First-principles data

crystal; space group; method; result; observed
monoclinic strontium yttrium ruthenate; P2_1/c, No. 14; DFT-r2SCAN; "maximum local spin magnetic moment μ_spin within a sphere 1.60 μ_B; splitting between spin-up and spin-down bands averaged over the top 1 eV of filled states 0.014 eV; mean spin splitting ⟨ΔE_s⟩ of the empty bands (lowest 1 eV) 0.008 eV; E(best non-AM order) − E(best AM order) 0.5 meV per magnetic atom"; ordered moment 1.96 μB (powder, for Ru, neutron diffraction)
RbCrVI6; P312; r²SCAN+U+rVV10; "EFG tensor eigenvalue V_zz for I -32.8 ×10²¹ V/m²; EFG asymmetry parameter η at the I site 0.97; abs(C_Q) for I 546 MHz; highest pure quadrupole resonance frequency of iodine 145 MHz"; -